Calculated properties

Calculations on Mg on the Li site (Mg_Li) (site 1 of 2) in Li2ZrTeO6 (space group No. 146) (site fraction 1/8) with mBJ yield a computed widest gap in the density of states around EF of 3.291 eV and a computed gap between the highest occupied and lowest unoccupied levels of 0.000 eV. When undoped Li2ZrTeO6 (R3) is measured, the band gap is 4.08 eV.
Calculations on Cd4Hg2S3Se3 (space group P3m1) with DFT-PBE yield a B0 of 48 GPa.
Calculations on ordered Sn0.5Ge0.5O2(0 1 0) surface (space group No. 14) (9.4 Å thick film) with PBE0@PBE yield a computed band gap Eg of 3.78 eV.
With DFT-PBE, we obtain for a neutral Bi antisite on the Pd site (Bi_Pd) in HfPdBi (space group No. 107) (27-atom cell, chemical potentials of the pure elements) an energy of formation of 2.14 eV.
Calculations on Hf2TiZrO8 (space group P-42m) with DFT-HSE06 (remark: doubtful: it includes the strain energy of another functional's geometry) yield a mixing enthalpy with respect to P-42m Hf3ZrO8 and P-42m Ti3ZrO8 of -34.52 meV per atom.
Calculations on the (010) surface of W3GeSi5 (space group Fmm2) (6.8 Å film) with optB86b-vdW yield a computed band gap Eg of 0.00 eV.
With DFT (LDA), we obtain for ordered Hf0.5Zr0.5(11-20) surface (space group No. 187) (9.7 Å thick film) (remark: doubtful: it includes the strain energy of another functional's geometry) a surface energy per unit area of 2.15 J/m^2.
With HSE06@PBE, we obtain for Re3Te2Se2Br (space group No. 2) a computed band gap Eg of 1.19 eV.
Calculations on diamond-cubic Ge (space group Fd-3m) with AM05 yield a density of states N(E) averaged over approximately EF ± 0.4 eV of 0.030 states/eV per atom.
Calculations on a neutral Zr antisite on the Ge site (Zr_Ge) in ordered Zr0.5Ti0.5GeSi (space group No. 22) (36 atoms/cell) with DFT-PBE yield a density of states N(E) averaged over approximately EF ± 0.4 eV of 0.432 states/eV per atom.
With DFT-PBE, we obtain for a neutral vacant Sc site (Va_Sc) (site 2 of 2) in ordered YSc0.5Al0.5N2 (space group No. 160) (48-atom cell, chemical potentials of the pure elements) an energy of formation of 8.70 eV.
Calculations on ordered Ge0.25Si0.75C(0 1 0) surface (space group No. 8) (5.7 Å thick film) with PET-OMat-S (machine-learned potential) yield a surface energy per unit area of 1.07 J/m^2.
With PET-OMat-S (machine-learned potential), we obtain for NiAs-type TiAs(11-20) surface (space group No. 194) (5.4 Å thick film) a surface energy per unit area of 1.38 J/m^2.
With LAK, we obtain for a neutral Ti interstitial (Ti_i) in ordered Hf1.5Ti1.5N2 (space group No. 155) (40-atom cell, chemical potentials of the pure elements) (remark: doubtful: it includes the strain energy of another functional's geometry) an energy of formation of 6.75 eV.
With DFT-r2SCAN, we obtain for the (1 1 0) face of galena (PbS) (space group No. 225) (4.3 Å thick film) a computed band gap Eg of 2.07 eV. In experiments on bulk PbS (Fm-3m), the band gap is 0.41 eV (powder, diffuse reflectance).
With DFT (LDA), we obtain for La2MnGa6(1 1 1) surface (space group No. 225) (5.1 Å thick film) a net magnetic moment μ of 0.20 Bohr magnetons per atom.